{"formula": "Ba8Sn3GeP8", "sg": "P1", "xc": "GGA-PBEsol", "remark": "doubtful", "hole mass (harmonic mean over directions) [m_e]": 0.527}
{"formula": "Rb2SiH6", "sg": "Fm-3m", "case": "-2% biaxial strain in the (111) plane", "xc": "r²SCAN", "hole mass (harmonic mean over directions) [m_e]": 1.422, "energy relative to the unstrained cell [meV/atom]": 1.726, "mean in-plane stress, positive in tension [GPa]": -0.848}
{"formula": "tetragonal ordered Zn0.5Cd0.5Te", "sg": "P-4m2, tetragonal", "case": "+1.5% [110] uniaxial strain", "xc": "GGA-PBEsol", "hole mass (harmonic mean over directions) [m_e]": 0.161, "energy relative to the unstrained cell [meV/atom]": 0.656, "uniaxial stress, positive in tension [GPa]": 0.495}
{"formula": "layered LiCrO2", "sg": "R-3m", "case": "-0.8% uniaxial strain along [0001]", "xc": "r²SCAN", "remark": "not the ground state", "hole mass (harmonic mean over directions) [m_e]": 3.449, "largest spin moment on one atom [μB]": 2.871, "energy relative to the unstrained cell [meV/atom]": 0.453, "uniaxial stress, positive in tension [GPa]": -1.646, "expt.": "unstrained LiCrO2 (R-3m): ordered moment 2.68 μB (for Cr, give or take 0.13)"}
{"formula": "tetragonal KAlTe2", "sg": "P42/m, tetragonal", "case": "ε_biax = -3% in the (001) plane", "xc": "r²SCAN", "hole mass (harmonic mean over directions) [m_e]": 0.882, "energy relative to the unstrained cell [meV/atom]": 4.203, "mean in-plane stress, positive in tension [GPa]": -0.485}
{"formula": "monoclinic SbS2", "sg": "C2/m, monoclinic", "xc": "r²SCAN+D3(BJ)", "hole mass (harmonic mean over directions) [m_e]": 0.339}
{"formula": "rhombohedral B5PAs3Sb", "sg": "R3m, rhombohedral", "xc": "vdW-DF3-opt1", "hole mass (harmonic mean over directions) [m_e]": 0.293}
{"formula": "tetragonal calcium carbide (CaC2)", "sg": "I4/mmm, tetragonal", "case": "(001) biaxial strain, ε∥ = +4.5%, ε⊥ = 0", "xc": "GGA-PBEsol", "hole mass (harmonic mean over directions) [m_e]": 2.159, "energy relative to the unstrained cell [meV/atom]": 22.07, "mean in-plane stress, positive in tension [GPa]": 4.610}